GaIn5P4As2 (P1) by PET-OMAD-S+D3(BJ) (machine-learned potential) => mean atomic volume 24.6 Å³ per atom
AlAg4 (Immm) by PET-MAD-S 1.6 (machine-learned potential) => Voigt–Reuss–Hill shear modulus 19.46 GPa, E_VRH 54.21 GPa, Poisson's ratio (Voigt–Reuss–Hill average) 0.393, longitudinal sound velocity v_l (polycrystalline) 3.496 km s⁻¹, transverse acoustic velocity v_T in polycrystalline form 1.469 km s⁻¹, Debye temperature derived from elastic moduli 192.8 K
Zn8Mg (I4/mmm) by r2SCAN+SOC => near-Fermi-level density of states (DOS, window half-width ≈ 0.2 eV) 0.283 states/eV per atom
SrCuP (P63/mmc) by DFT-r2SCAN => near-Fermi-level density of states (DOS, window half-width ≈ 0.2 eV) 0.067 states/eV per atom
Rh3As2 (P-3m1) by DFT-PBEsol => lowest zone-center optical phonon frequency (negative if imaginary) 88.45 1/cm
WNbTa4 (C2/m), +1.6% biaxial strain parallel to (010) by DFT-PBEsol => lowest zone-center optical phonon frequency (negative if imaginary) 106.8 1/cm
Sr2BaO3 (P-3m1) by HLE16 => average electron effective mass 0.71 m₀
Ru3Zr5 (P4/mmm), using the Ti5Ru3 cell parameters by DFT-HSE06 => near-Fermi-level density of states (DOS, window half-width ≈ 0.2 eV) 0.435 states/eV per atom
BaNiAs (P-6m2) by DFT-r2SCAN => mean atomic volume 23.9 Å³ per atom
GaAg2BaGe (I4mm) by DFT-HSE06 => formation energy -0.33 eV atom⁻¹
PtNa2Se2 (Cmc21), under uniaxial strain of +2.4% in the [010] direction, other dimensions fixed by MN12-SX => computed minimum direct band gap 2.542 eV
SnBe2SiAs4 (I-4), +1.6% biaxial strain in (110), no Poisson relaxation by vdW-DF-cx => energy relative to the unstrained structure 5.610 meV per atom, average in-plane stress (σ_xx + σ_yy)/2 (tensile > 0) 2.671 GPa
BaSr2As2 (P-3m1) by DFT (LDA) => Voigt–Reuss–Hill shear modulus 12.59 GPa, E_VRH 32.77 GPa, single-crystal elastic constant C11 66.06 GPa, single-crystal elastic constant C12 31.96 GPa, single-crystal elastic constant C13 30.60 GPa, single-crystal elastic constant C33 22.85 GPa
Ga7As3Sb4 (R3m) by DFT-r2SCAN => ρ 5.429 g/cc, average nearest-neighbor distance 2.538 Å, lattice parameter a 4.203 Å, lattice constant c 71.95 Å, average Ga-site bond length (4 nearest neighbors) 2.574 Å
LiRbBr2 (Immm), [100] axis strained uniaxially by -0.75% by DFT-PBEsol => mean atomic volume 30.5 Å³ per atom [measured: unstrained LiRbBr2 (Cmcm): volume 31.56 Å³/atom (diffraction)]
Ga2SSe2 (Imm2) by PET-MAD-S 1.6+D3(BJ) (machine-learned potential) => bulk modulus K 37 GPa